When trigonal TiVS₂Se₂ (space group P3̄m1, #164) (in the unit cell of HfVS₂Se₂) is calculated with rVV10 (remark: doubtful), the magnetocrystalline anisotropy (positive for an easy axis) is -0.062 meV/atom.
We ran HSE06 hybrid DFT on monoclinic hexaindium heptasulfide (space group P2₁/m, #11) (-2.25% (010) biaxial strain) and found that its computed smallest direct gap is 0.601 eV. In experiments on unstrained In6S7 (P21/m), the band gap is 0.93 eV (optical band-edge spectroscopy).
We ran r2SCAN meta-GGA on tetragonal Rh₃Ni₃Ru₂Al₈ intermetallic (space group P4/mmm, #123) (-0.5% (001) biaxial strain) and found that its strain normal to the (001) plane is 0.432 %.
When orthorhombic cadmium zinc telluride CdZnTe₂ (space group Pmn2₁, #31) is calculated with HSE06 hybrid DFT, the density is 5.619 g/cm³ and the mean distance to the nearest neighbour is 2.701 Å.
We ran vdW-DF3-opt2 on tetragonal calcium hafnium oxide Ca₂HfO₄ (space group I4/mmm, #139) and found that its hole mass (harmonic mean over directions) is 1.380 m_e.
We ran PET-OMat-S (machine-learned potential) on orthorhombic Re₃Ru intermetallic (space group Imm2, #44) (uniaxial strain ∥ [001]: -3.6%) and found that its energy relative to the unstrained cell is 26.79 meV/atom and its uniaxial stress, positive in tension is -16.32 GPa.
When monoclinic tungsten molybdenum telluride WMo₂Te₆ (space group C2/m, #12) (+1.2% (001) biaxial strain) is calculated with r²SCAN+rVV10, the volume is 26.3 Å³/atom.
We ran DFT (PBEsol) on tetragonal copper silver phosphide Cu₅AgP (space group P4/mmm, #123) and found that its density of states within about 0.2 eV of the Fermi level is 0.328 states/eV per atom.
When EuRuAs (space group P4/nmm) is calculated with HSE06+D3(BJ), the transverse speed of sound in a polycrystal is 2.332 km/s and the elastic Debye temperature is 284.6 K.
When Ag5Au2 (space group C2/m) (-2% biaxial strain in the (100) plane) is calculated with PET-OMAD-S (machine-learned potential), the energy relative to the unstrained cell is 6.872 meV/atom and the mean in-plane stress, positive in tension is -3.243 GPa.
We ran r²SCAN+rVV10 on GeP4S7 (space group P-3m1) and found that its density is 3.202 g/cm³, its mean distance to the nearest neighbour is 2.445 Å, its lattice constant a is 3.486 Å, its lattice constant c is 20.75 Å and its mean distance from the P site to its 6 nearest neighbours is 2.470 Å.
We ran PET-OMat-S (machine-learned potential) on ScTiFe2C (space group P4/mmm) and found that its energy of formation is -0.13 eV/atom.
We ran r2SCAN meta-GGA on trigonal RbCaSbBr₆ (space group P312, #149) and found that its computed band gap is 3.37 eV.
When cubic Fe₈Co₄SiGe₃ (space group P4̄3m, #215) is calculated with HISS (remark: doubtful: the cell isn't fully relaxed), the net moment is 1.84 μB/atom.
When anorpiment (arsenic(III) sulfide) (pressurized to 1 GPa) is calculated with rev-vdW-DF2, the onset of strong absorption (10 per μm) is 2.204 eV, the reflectance at 589 nm is 35.51 %, the refractive index at 589 nm is 3.925, the extinction coefficient at 589 nm is 0.304, the refractive index at 193 nm is 1.497 and the extinction coefficient at 193 nm is 1.999. In the lab, As2S3 (amorphous) at ambient pressure shows a refractive index of 2.4 (at 2000 nm).
We ran DFT (PBEsol) on tetragonal Pb₄MgS₃Se₂ (space group I4mm, #107) and found that its volume is 25.4 Å³/atom.
When monoclinic lead tin mercury sulfide Pb₂Sn₂HgS₅ (space group Cm, #8) (Cm ordered phase, 14% dissimilar pairs) is calculated with DFT (PBEsol), the volume is 24.5 Å³/atom.
We ran r2SCAN meta-GGA on hexagonal NbVRh₆ intermetallic (space group P6̄m2, #187) (remark: without LO-TO splitting) and found that its top optical phonon is 252 cm-1.
When monoclinic aluminum gallium telluride Al₂GaTe₃ (space group C2/m, #12) is calculated with revM06, the computed smallest direct gap is 3.436 eV.
We ran DFT (PBEsol) on trigonal ZnSiSe (space group P3m1, #156) and found that its volume is 17.8 Å³/atom.
We ran r2SCAN meta-GGA on tetragonal Li₃MgW₂Pd₁₈ intermetallic (space group I4mm, #107) and found that its volume is 14.7 Å³/atom.
When Ta2CN (space group P-3m1) is calculated with DFT-LDA, the volume is 10.5 Å³/atom.
When tetragonal LiBSe₂ (space group I4̄2d, #122) (-1.5% strain along [001], no Poisson relaxation) is calculated with HSE06 hybrid DFT, the computed smallest direct gap is 2.741 eV, the hole mass (harmonic mean over directions) is 0.368 m_e, the median energy of the optical transitions is 7.193 eV, the energy relative to the unstrained cell is 1.006 meV/atom and the uniaxial stress, positive in tension is -1.124 GPa.
When NiZrGeAs (space group P4/nmm) is calculated with DFT-LDA (remark: doubtful: it includes the strain energy of another functional's geometry), the energy of formation is -0.79 eV/atom.
When W2NiPt (space group I4/mmm) is calculated with DFT (PBEsol), the energy of formation is -0.07 eV/atom.
When orthorhombic FeCo₃ intermetallic (space group Pmmn, #59) is calculated with PET-OMat-S (machine-learned potential), the bulk modulus is 142 GPa.
When monoclinic WMo₂S₂Se₄ (space group Cm, #8) (-2.4% (001) biaxial strain) is calculated with HSE06+D3, the volume is 18.8 Å³/atom.
When tetragonal magnesium cadmium telluride MgCdTe₂ (space group P4/mmm, #123) is calculated with DFT-LDA, the elastic constant C13 is 34.96 GPa, the elastic constant C33 is 102.8 GPa, the elastic constant C44 is 23.27 GPa, the Poisson's ratio (Hill average) is 0.296, the longitudinal speed of sound in a polycrystal is 3.855 km/s and the transverse speed of sound in a polycrystal is 2.074 km/s.
We ran HSE06 hybrid DFT on WNiP (space group P-62m) (-1.2% uniaxial strain along [0001]) and found that its density of states within about 0.2 eV of the Fermi level is 0.565 states/eV per atom.
We ran rVV10 on monoclinic C₇H₃F₂As (space group P2₁/m, #11) (remark: doubtful) and found that its hole mass (harmonic mean over directions) is 2.570 m_e.
We ran MS1 on orthorhombic Pd₄NiAuSn₂ intermetallic (space group Pmmm, #47) (remark: doubtful: it includes the strain energy of another functional's geometry) and found that its energy of formation is -0.40 eV/atom.
When hexagonal W₃Co₂Al₃ intermetallic (space group P6̄2m, #189) is calculated with PET-OMat-S (machine-learned potential), the shear modulus (Hill average) is 71.44 GPa, the Young's modulus (Hill average) is 190.7 GPa, the elastic constant C11 is 249.6 GPa, the elastic constant C12 is 159.5 GPa, the elastic constant C13 is 132.9 GPa and the elastic constant C33 is 406.8 GPa.